{"formula": "Ti2AuGa", "sg": "Cmmm", "xc": "DFT-r2SCAN", "principal EFG component Vzz at the Au site [×10²¹ V/m²]": -16.0, "η of the EFG at Au": 0.28}
{"formula": "La2ScAlO6", "sg": "P21/c, No. 14", "case": "magnesium substituting for scandium, defect formation energy minimized over growth conditions", "xc": "r2SCAN with HSE06 band edges", "midgap formation energy [eV]": -0.99}
{"formula": "Li3PbMnO6", "sg": "P1", "xc": "DFT-r2SCAN", "modulus of the Mn atomic spin moment with SO coupling [μB]": 1.83}
{"formula": "FeNiPd14", "sg": "Amm2", "xc": "r2SCAN with spin–orbit coupling", "orbital magnetic moment of iron with spins along the b axis [μB]": 0.064, "iron orbital moment m_orb for S ∥ c [μB]": 0.066}
{"formula": "MnAu6", "sg": "P4/mmm, No. 123", "xc": "r2SCAN with spin–orbit coupling", "manganese orbital moment m_orb for S ∥ c [μB]": -0.002, "orbital moment μL of Mn for spins parallel to the a axis [μB]": -0.001}
{"formula": "KCuHfS3", "sg": "Cmcm, No. 63", "observed": "band gap 1.7 eV (powder, diffuse reflectance), optical gap 1.7 eV (roughly, at an unstated temperature, by diffuse reflectance, on a powder)", "xc": "GW (G0W0 from r2SCAN)", "calculated minimum direct energy gap [eV]": 1.98, "calculated energy gap including spin-orbit interaction [eV]": 1.94, "calculated minimum direct band gap with spin-orbit coupling [eV]": 1.98}
{"formula": "Pd12Pt3Au", "sg": "P4/mmm", "case": "197Au Mössbauer spectrum", "xc": "DFT-r2SCAN", "ΔEQ(Au) [mm/s]": 0.24, "principal EFG component Vzz at the Au site [×10²¹ V/m²]": 2.28, "η of the EFG at Au": 0.00}
{"formula": "C12H10Br4Hg2N4", "sg": "P-1", "case": "holes", "xc": "HSE06 with spin–orbit coupling", "Seebeck coefficient (1e+18 cm⁻³ doping, 600 K) [μV K⁻¹]": 749, "Seebeck coefficient (1e+19 cm⁻³ doping, 600 K) [μV K⁻¹]": 551, "Seebeck coefficient (1e+20 cm⁻³ doping, 600 K) [μV K⁻¹]": 353, "Seebeck coefficient (1e+21 cm⁻³ doping, 600 K) [μV K⁻¹]": 159}